We ran SevenNet-l3i5 (machine-learned potential) on VNb2Rh3 in P4/mmm (remark: without LO-TO splitting) and found that its ω_max(Γ) is 211 cm-1. When CuPt3 in Pmmm is calculated with PET-OMAD-S (machine-learned potential) (remark: without LO-TO splitting), the ω_max(Γ) is 206 cm-1. We ran CHGNet 0.3.0 (machine-learned potential) on La6Sb3Se2S in C2/m (-1.5% uniaxial strain along [010]) (remark: without LO-TO splitting) and found that its ω_max(Γ) is 166 cm-1. We ran rVV10 on PNO2F6 in C2/m (at 1 GPa) (remark: without LO-TO splitting) and found that its ω_max(Γ) is 2308 cm-1. We ran r2SCAN meta-GGA on Al2NP in Pmc21 (-1% biaxial strain in the (010) plane) (remark: without LO-TO splitting) and found that its ω_max(Γ) is 686 cm-1. When wurtzite-derived beryllium silicon nitride (at 2.5 GPa) is calculated with DFT (PBEsol) (remark: without LO-TO splitting), the ω_max(Γ) is 938 cm-1. When GeSiC in P3m1 (at 12 GPa) is calculated with r2SCAN meta-GGA (remark: without LO-TO splitting), the ω_max(Γ) is 788 cm-1. We ran DFT (PBEsol) on Mg3Al2O6 in R3m (on the lattice of Mg3Ga2O6) (remark: without LO-TO splitting) and found that its ω_max(Γ) is 708 cm-1. We ran r2SCAN meta-GGA on CdSn2ZnTe4 in C2/m (remark: without LO-TO splitting) and found that its ω_max(Γ) is 130 cm-1. When 4H-germanium (+3.6% biaxial strain in the (11-20) plane) is calculated with optPBE-vdW (remark: without LO-TO splitting), the ω_max(Γ) is 254 cm-1. In experiments on unstrained Ge (diamond cubic, Fd-3m), the highest zone-centre phonon is 300.5 cm⁻¹ (300 K, micro-Raman spectroscopy). When InGaAsSb in Pmm2 (-4.5% uniaxial strain along [100]) is calculated with MACE-MPA-0+D3(BJ) (machine-learned potential) (remark: without LO-TO splitting), the ω_max(Γ) is 245 cm-1. When Rb2HfCl4Br2 in I4/m is calculated with DFT-LDA (remark: without LO-TO splitting), the ω_max(Γ) is 322 cm-1. When Mg2Mn2SeTe3 in P-4m2 (on the lattice of Mg2Zn2SeTe3) is calculated with r2SCAN meta-GGA (remark: without LO-TO splitting), the ω_max(Γ) is 318 cm-1. We ran r2SCAN meta-GGA on Ba3ZnO in Pm-3m (on the lattice of Ca3ZnO) (remark: without LO-TO splitting) and found that its ω_max(Γ) is 368 cm-1. We ran HSE06 hybrid DFT on Y2Ni2CSi2 in C2/m (at 1.5 GPa) (remark: without LO-TO splitting) and found that its ω_max(Γ) is 822 cm-1. We ran PET-MAD-S 1.6 (machine-learned potential) on MgLaAg2Ga2 in P-3m1 (remark: without LO-TO splitting) and found that its ω_max(Γ) is 205 cm-1. We ran GFN1-xTB (tight binding) on NbWSSe3 in P3m1 (-0.8% biaxial strain in the (0001) plane) (remark: doubtful: it relaxed to a cell whose proportions differ from the given one's by over 8%; without LO-TO splitting) and found that its ω_max(Γ) is 336 cm-1. When Bi4Te3O4 in Amm2 is calculated with DFT (PBEsol) (remark: without LO-TO splitting), the ω_max(Γ) is 368 cm-1. We ran HSE06 hybrid DFT on HfRuCoAl in F-43m (remark: without LO-TO splitting) and found that its ω_max(Γ) is 297 cm-1. We ran DFT (PBEsol) on CsAgMgTe2 in I-4m2 (+3% uniaxial strain along [100]) (remark: without LO-TO splitting) and found that its ω_max(Γ) is 248 cm-1. We ran SOGGA on Na2CdSTe in P3m1 (+3.38% shear strain between [1-100] and [0001]) (remark: without LO-TO splitting) and found that its ω_max(Γ) is 259 cm-1. We ran SevenNet-l3i5+D3(BJ) (machine-learned potential) on Zn2TiGeO6 in R3 (remark: without LO-TO splitting) and found that its ω_max(Γ) is 733 cm-1. When W2TaVC2 in Cm is calculated with PET-OMat-S (machine-learned potential) (remark: without LO-TO splitting), the ω_max(Γ) is 728 cm-1. When CdTl4P4S in R3m (at 1 GPa) is calculated with DFT (PBEsol) (remark: without LO-TO splitting), the ω_max(Γ) is 312 cm-1. When LiAgGa2Te4 in I-4 (+2.4% uniaxial strain along [110]) is calculated with PET-OMat-S (machine-learned potential) (remark: without LO-TO splitting), the ω_max(Γ) is 294 cm-1. When SrPbF6 (strontium hexafluoroplumbate(IV)) in R-3 is calculated with SG4 (remark: without LO-TO splitting), the ω_max(Γ) is 535 cm-1. We ran DFT-LDA on ordered Sr0.25Ca0.75S in R-3m (remark: without LO-TO splitting) and found that its ω_max(Γ) is 335 cm-1. We ran PET-MAD-S 1.6 (machine-learned potential) on NbAs (niobium monoarsenide) in I41md (+5.4% shear strain between [100] and [001]) (remark: without LO-TO splitting) and found that its ω_max(Γ) is 279 cm-1. As measured, NbAs (I41md) has a highest zone-centre phonon of 268 cm⁻¹ (at room temperature, by Raman spectroscopy, on a single crystal). When ZrNi2As2 in P-3m1 is calculated with PET-OMat-S (machine-learned potential) (remark: without LO-TO splitting), the ω_max(Γ) is 265 cm-1. When D03-ordered triiron aluminide is calculated with HSE06 hybrid DFT (remark: doubtful: the run may have ended in a false, metastable or unconverged electronic or spin state; without LO-TO splitting), the ω_max(Γ) is 295 cm-1. We ran r2SCAN+D3(BJ) on Cu2SiO3 in Cmc21 (-0.8% biaxial strain in the (100) plane) (remark: without LO-TO splitting) and found that its ω_max(Γ) is 1173 cm-1. When YScGa2N4 in C2/m (on the lattice of YScIn2N4) is calculated with DFT (PBEsol) (remark: without LO-TO splitting), the ω_max(Γ) is 556 cm-1.